First-principles data

Formula  Symmetry  System  measured  Method  V/N [Å^3/atom]
Ni3Pd  P4/mmm  under uniaxial strain of -2.4% in the [110] direction  -  PBE  12
SRO  Imma  -  SrRuO3 (Pnma): volume 12.08 Å³/atom (diffraction)  PET-OMat-S (machine-learned potential)  12
Nb4S5Se3  P3m1  -  -  PBE+D3(BJ)  20
Mn3Co4  R-3m  -1% biaxial strain in the (0001) plane  -  LDA  10
tetragonal SrSnO3  I4/mcm  +3% biaxial strain in the (100) plane  unstrained SrSnO3 (Pnma): volume 13.07 Å³/atom (diffraction)  rigid-ion Morse (force field)  14
Ta3PdSi4  Pm  -  -  PBEsol  15
ordered Hf0.5Zr0.5O2  Pmmn  +0.8% biaxial strain parallel to (001)  -  PET-OMat-S (machine-learned potential)  12
cubic SrZrO3  Pm-3m  +2% biaxial strain in the (111) plane  unstrained SrZrO3 (Pnma): volume 13.79 Å³/atom (diffraction)  rigid-ion Morse (force field)  15
ordered In0.75Ga0.25P0.5As0.5  Pm  -  -  PBEsol  25
TaSbS5  I4mm  -  -  MACE-MPA-0 (machine-learned potential)  35
BiCs2CuI6  P4/mmm  -  -  PBEsol  41
ordered Ga0.5Al0.5Sb  P-4m2  -  -  PBE  30